Simulation summary

r2SCAN+D3(BJ) predicts that triclinic C8H5ClN4 in P-1 has a hole effective mass m_h* harmonically averaged over directions of 2.071 mₑ.
r2SCAN+D3(BJ) gives rhombohedral SrPbF6 in R-3 (remark: doubtful) a hole effective mass m_h* harmonically averaged over directions of 2.626 mₑ.
optB86b-vdW gives monoclinic C6H8N2O2 in P21/c a hole effective mass m_h* harmonically averaged over directions of 2.914 mₑ.
MS-PBEl predicts that trigonal LaInGeN2O2 in P3m1 has a hole effective mass m_h* harmonically averaged over directions of 1.533 mₑ.
DFT-PBEsol predicts that orthorhombic Cs2PbTe2 in Ibam (+2.4% biaxial strain in the (001) plane) (remark: doubtful) has a hole effective mass m_h* harmonically averaged over directions of 0.918 mₑ.
GLLB-SC predicts that orthorhombic InS in Pnnm has a hole effective mass m_h* harmonically averaged over directions of 0.608 mₑ.
TASK gives tetragonal Mg2SnGeP4 in I-4 a hole effective mass m_h* harmonically averaged over directions of 0.402 mₑ.
HISS+SOC predicts that tetragonal Ba2Lu2O5 in P4/mmm (remark: doubtful) has a hole effective mass m_h* harmonically averaged over directions of 1.297 mₑ.
DFT-PBEsol predicts that BaAs2O6 in C2/c (-1.5% uniaxial strain along [001]) has a hole effective mass m_h* harmonically averaged over directions of 1.750 mₑ, a strain energy of 1.378 meV atom⁻¹ and a uniaxial stress (tension positive) of -1.941 GPa.
vdW-DF-C09 gives rhombohedral Mg3Hg2STe4 in R3m a hole effective mass m_h* harmonically averaged over directions of 0.191 mₑ.
GAM predicts that trigonal ScCsSe2O8 in P-3m1 (remark: doubtful) has a hole effective mass m_h* harmonically averaged over directions of 3.461 mₑ.
DFT-r2SCAN gives Cd2Mg4S5Se in P3m1 a hole effective mass m_h* harmonically averaged over directions of 0.506 mₑ.
DFT (LDA) gives monoclinic HfO2 in P21/c (remark: doubtful) a hole effective mass m_h* harmonically averaged over directions of 2.422 mₑ.
BEEF-vdW predicts that rhombohedral CoCr2SnO6 in R3 (remark: doubtful) has a hole effective mass m_h* harmonically averaged over directions of 8.687 mₑ.
DFT-PBEsol gives monoclinic SrMg3PbN4 in Cm (+3% uniaxial strain along [001]) (remark: doubtful) a hole effective mass m_h* harmonically averaged over directions of 0.415 mₑ.
rVV10 gives C4H10Cl2N10Zn in C2/c (+3.6% biaxial strain in the (001) plane) (remark: doubtful) a hole effective mass m_h* harmonically averaged over directions of 7.520 mₑ.
GLLB-SC gives Li4Sr4Bi3Sb in I4mm (+1.5% uniaxial strain along [100], other dimensions held) a hole effective mass m_h* harmonically averaged over directions of 0.246 mₑ.
DFT-r2SCAN predicts that tetragonal Bi2O2Se in I4/mmm (-0.75% uniaxial strain along [100]) has a hole effective mass m_h* harmonically averaged over directions of 0.508 mₑ, a strain energy of 0.405 meV atom⁻¹ and a uniaxial stress (tension positive) of -0.947 GPa. Experimentally, unstrained Bi2O2Se (I4/mmm) has a hole mass of 2.41 m_e (single crystal, longitudinal, ARPES).
DFT-r2SCAN predicts that 15R-ZnS (+2.25% shear strain between [1-100] and [11-20]) has a hole effective mass m_h* harmonically averaged over directions of 0.505 mₑ, a strain energy of 1.057 meV atom⁻¹ and a shear stress of 0.781 GPa. When unstrained ZnS (phase not stated) is measured, the hole mass is 0.58 m_e (300 K, zincblende and wurtzite not distinguished).
DFT-r2SCAN gives hexagonal Mg2ZnBN3 in P63/mmc (-1.5% biaxial strain in the (0001) plane) a hole effective mass m_h* harmonically averaged over directions of 0.469 mₑ, a strain energy of 4.931 meV atom⁻¹ and a mean in-plane stress σ_∥ (positive = tensile) of -4.290 GPa.
DFT-r2SCAN gives hexagonal KSnAs in P63mc (+2% biaxial strain in the (10-10) plane, other dimensions held) a hole effective mass m_h* harmonically averaged over directions of 0.383 mₑ, a strain energy of 4.910 meV atom⁻¹ and a mean in-plane stress σ_∥ (positive = tensile) of 1.223 GPa.
DFT-r2SCAN gives triclinic CH3N3O2Se in P-1 a hole effective mass m_h* harmonically averaged over directions of 3.771 mₑ.
r2SCAN+D4 predicts that C4H9NS3 in P212121 has a hole effective mass m_h* harmonically averaged over directions of 1.754 mₑ.
rev-vdW-DF2 predicts that CuC2N3 in Cmcm (+2% uniaxial strain along [001]) (remark: doubtful) has a hole effective mass m_h* harmonically averaged over directions of 1.101 mₑ.